SrMgZn2H8 (Cmmm, no. 65) by PBEsol → mean atomic volume 11 Å³/atom
Li2SiS3 (Cmc21, no. 36), at 8 GPa by DSH → calculated E_gap 5.0 eV
15R-zinc monosulfide, +2.4% uniaxial strain along [11-20] by PBEsol (remark: without LO-TO splitting) → highest Γ-point phonon frequency 335 cm-1 [lab value: unstrained ZnS (F-43m): highest zone-centre phonon 276.9 cm⁻¹ (inelastic neutron scattering at room temperature)]
Hf2TiSe6 (R-3) by HSE06+D3(BJ) → calculated E_gap 0.4 eV
CsRb2I3 (P-3m1, no. 164) by HSE06 → calculated smallest direct gap 4.799 eV
OF2 (oxygen difluoride) (I41/amd, no. 141) by GW (G₀W₀@r2SCAN) → calculated smallest direct gap 9.345 eV
Sc2AgAl (P4/mmm, no. 123) by vdW-DF2 (remark: without LO-TO splitting) → highest Γ-point phonon frequency 263 cm-1
kesterite copper zinc tin selenide, +0.5% biaxial strain in the (100) plane by PET-OMat-S (machine-learned potential) → mean atomic volume 24 Å³/atom [lab value: unstrained Cu2ZnSnSe4 (I-42m): volume 22.93 Å³/atom (diffraction)]
AlB2N3 (P3m1, no. 156) by LDA → mean atomic volume 7 Å³/atom
Mg2NbN3 (C2/m, no. 12) by PBEsol → E_f -1.1 eV atom⁻¹
hcp elemental cadmium (P63/mmc, no. 194), -1.5% uniaxial strain along [11-20] by LDA (remark: doubtful) → average electron speed at the Fermi level 12.54 10⁵ m/s, strain energy E_s 1.071 meV per atom
TaNi4Cu (F-43m, no. 216) by r2SCAN → DOS near E_F (about ±0.2 eV) 0.647 states/eV per atom, direction-averaged Drude plasma frequency 3.069 eV, (ρλ)_avg over directions 14.46 10⁻¹⁶ Ω m²